Calculations on Hf2Si2TeS [P4mm] with r²SCAN+rVV10 yield a volume of 19.1 Å³ per atom. Calculations on the (010) surface of SrAgGe [Pnma] with PBE yield a work function of 3.20 eV. With PBE, we obtain for PtHg [P4/mmm] a volume of 18.1 Å³ per atom. In the lab, it shows a volume of 16.88 Å³/atom (diffraction). With PBE, we obtain for beta-USi2 a volume of 18.0 Å³ per atom. In experiments on it, the volume is 20.08 Å³/atom (diffraction). Calculations on Cs2YbI2Cl2(001) surface [I4/mmm] with r²SCAN+rVV10 yield an ionization potential of 2.57 eV. With r2SCAN, we obtain for Si: the Si(001) surface with 1 C, 2 O and 3 H added, structure f7376b an energy from the start of -0.36 eV. With r2SCAN, we obtain for TmCuSb2 [P4/nmm] a volume of 22.2 Å³ per atom. Calculations on KHf4Os3Au2 [P4/mmm] with r2SCAN yield a density of 14.75 g/cm³, a cohesive energy of 6.34 eV/atom and a states at Fermi level of 0.321 per eV per atom. With VASP (PBE, initial state), we obtain for H2N–Si(O)(O)–NH–Si(O)–OH dimers a O 1s shift of -0.48 eV and a Si 2p shift of the right atom of 0.63 eV. Calculations on gallium-doped GeO2 with a dopant concentration of 10^15 cm⁻³, annealed at 1000 °C after growth at 1100 °C, an anion share of 1 and a hydrogen partial pressure of 10^0 bar with our DFT code (r²SCAN) (remark: hydrogen from H2 or its compound with the anion, whichever gives it the lower chemical potential) yield a Fermi level at 300 K of 0.275 eV, an acceptor level of 0.112 eV, a log10 of the solubility per cm³ of 20.53 and a supersaturation of -2.46 eV. With HSE06, we obtain for CaGa2O4 [Fd-3m] a calculated band gap of 4.55 eV. Calculations on Ti2Ta(110) surface [I4/mmm] with PBE yield a work function of 4.49 eV. Calculations on Na on Cd's site in Cd3O2Cl2 [P21/c] with r²SCAN, against HSE06's band edges yield a defect's deepest level, from the nearer band edge of 0.98 eV, a defect's donor level, below the conduction-band bottom of 2.68 eV and a dopant's acceptor level above the valence-band top of 0.98 eV. Calculations on W7Mo2Ge [R-3m] with r2SCAN yield a net magnetic moment of 0.00 μB per atom. Calculations on BaCu2SeS [I4mm] with r²SCAN+rVV10 yield a volume of 19.9 Å³ per atom. Calculations on BaAgSeF [Cmme] with r2SCAN yield a volume of 23.8 Å³ per atom. With r2SCAN, we obtain for CdSeO4 [I4_1/a] a calculated least direct gap of 2.64 eV. Calculations on magnesium-doped GaN with a dopant concentration of 10^16.4 cm⁻³, annealed at 1000 °C after growth at 1000 °C, an anion share of 1 and a hydrogen partial pressure of 10^0 bar with VASP (PBEsol) (remark: hydrogen from H2 or its compound with the anion, whichever gives it the lower chemical potential) yield an acceptor level of 0.218 eV. With PBEsol, we obtain for LaAgSi [I4_1md] a formation energy of -0.55 eV per atom. Calculations on KB2F7 [R-3] with r2SCAN yield a density of 2.42 g/cm³, an energy above competing phases of 37 meV/atom and a cohesive energy of 5.05 eV/atom. With PBE, we obtain for the (11-20) surface of YOs3B2 [P6/mmm] a work function of 4.46 eV. Calculations on KPa2As3 [P-3m1] with PBE yield a density of 7.18 g/cm³, an energy above competing phases of 6 meV/atom, a cohesive energy of 4.83 eV/atom and a states at Fermi level of 1.08 per eV per atom. Calculations on GaSb, doped with 10^16.8 cm⁻³ Be, grown at 550 °C with anion share 0.65 and 10^−0.5 bar of hydrogen, annealed at 550 °C with VASP (PBEsol with hybrid band edges) yield a log10 of the holes per cm³ of 17.85, a log10 of the compensating charge per cm³ of 13.94, a log10 of the solubility per cm³ of 19.73 and a supersaturation of -0.784 eV. With HSE06 with PBE spin-orbit shift and PBE potential alignment, we obtain for the cation-first junction between In4P3As and underlying GaInAs2 held at +0% strain (remark: positive if it keeps its carrier in the second material) a valence band offset of 0.285 eV and a conduction band offset of 0.255 eV.